| Compound | Symmetry | Theory | Result | measured |
|---|---|---|---|---|
| triclinic C14H28CoN2O12 | P-1, No. 2 | r2SCAN+U+rVV10 | electrons per atom (filled shells, C 2p) 2.6; band centre from the valence band top (filled shells, C 2p) -5.29 eV; electrons per atom (filled shells, O 2p) 4.9; band centre from the valence band top (filled shells, O 2p) -4.04 eV | - |
| orthorhombic Sn3La7C2 | Cmmm, No. 65 | r²SCAN | band centre from the Fermi level (filled shells, Sn 5p) -1.59 eV; electrons per atom (filled shells, C 2p) 3.1; band centre from the Fermi level (filled shells, C 2p) -1.93 eV | - |
| orthorhombic Cr3C2 (trichromium dicarbide) | Pnma, No. 62 | r²SCAN | mean Bader charge (Cr) 1.00 e; mean Bader charge (C) -1.51 e | - |
| triclinic V3SeI3Br4 | P1, No. 1 | HSE06 | calculated band gap 1.50 eV | - |
| C14H8Cl2F4Hg2O2 | Cc | r2SCAN+rVV10 | calculated band gap 3.78 eV | - |
| rhombohedral Bi3Mg3Ac | R-3, No. 148 | r2SCAN+rVV10 | band centre from the valence band top (filled shells, Bi 6p) -1.83 eV | - |
| KTl3(SeO3)2 | C2/m | r²SCAN | formation energy -1.08 eV/atom | - |
| rhombohedral YCrO3 (yttrium orthochromite) | R-3c, No. 167 | r2SCAN+U | calculated least direct gap 3.12 eV | - |
| Y2ScPtGa3Ge2 | Amm2 | r²SCAN | reflectance (450 nm) 55 %; reflectance (550 nm) 51 %; reflectance (633 nm) 52 %; reflectance (650 nm) 52 % | - |
| rhombohedral HoSm3Li4Se8 | R-3m, No. 166 | r²SCAN | formation energy -1.95 eV/atom | - |
| tetragonal SnPdRhMn | I-4m2, No. 119 | r²SCAN | resistivity times mean free path along worst axis 36.0 ×10⁻¹⁶ Ω m² | - |
| triclinic C8H3B2Br4MnO3 | P-1, No. 2 | r2SCAN+rVV10 shifted to the HSE06 gap | refractive index at 589 nm (at 41° from b) 1.85; refractive index at 589 nm (at 21° from a) 1.93; refractive index at 589 nm (at 14° from c) 1.95 | - |
| rhombohedral Cd2Mg2KAs3 | R-3m, No. 166 | r2SCAN+rVV10 shifted to the HSE06 gap | calculated onset above band gap 0.05 eV; onset of direct absorption at 10 per μm 2.04 eV; direct absorption at 589 nm 11 per μm; efficiency of an ideal solar cell 0.5 μm thick by direct absorption 26.6 % | - |
| NaLiPaTe3 | Cmcm | r2SCAN+rVV10 | energy above hull 42 meV/atom; cohesive energy 3.95 eV/atom; density 5.79 g/cm³; formation energy with spin-orbit coupling -1.091 eV/atom | - |
| PbRe2O8 | P31m | r²SCAN | volume 15.8 Å³/atom | volume 15.33 Å³/atom (diffraction) |
| monoclinic ScK3Cl6 | P21/c, No. 14 | r2SCAN + spin-orbit coupling | valence spin splitting 0.00 meV; valence spin splitting coefficient α 0.00 eV Å; conduction spin splitting 0.00 meV; conduction spin splitting coefficient α 0.00 eV Å | - |
| La3Y2NbN6 | C2/m | r²SCAN | volume 15.3 Å³/atom | - |
| monoclinic ReCsBr6 | C2/c, No. 15 | r2SCAN+rVV10 | resistivity times mean free path along worst axis 314 ×10⁻¹⁶ Ω m²; spin polarisation of current 100 % | - |
| tetragonal Ru2ErGe2 | I4/mmm, No. 139 | r²SCAN | interband ε2 (3 eV) 9.5; interband ε2 (5 eV) 9.1 | - |
| monoclinic PdS2O7 (palladium(II) disulfate) | P21/c, No. 14 | r²SCAN | mean Bader charge (Pd) 1.32 e; mean Bader charge (S) 4.00 e; mean Bader charge (O) -1.33 e | - |
| rhombohedral Hf2MgC | R-3m, No. 166 | r²SCAN | volume 18.0 Å³/atom | - |
| trigonal Sn2Pd4Mg3 | P-3m1, No. 164 | r²SCAN | reflectance (450 nm) 40 %; reflectance (550 nm) 35 %; reflectance (633 nm) 53 %; reflectance (650 nm) 62 % | - |
| rhombohedral Gd7Cs2SiCl18 | R-3, No. 148 | r2SCAN+rVV10 | mean Bader basin volume (Cs) 38.0 Å³; mean Bader basin volume (Gd) 17.1 Å³; mean Bader basin volume (Si) 30.5 Å³; mean Bader basin volume (Cl) 32.4 Å³ | - |
| triclinic Sn2PuInBr8 | P-1, No. 2 | r2SCAN+U | magnetisation 0.13 T | - |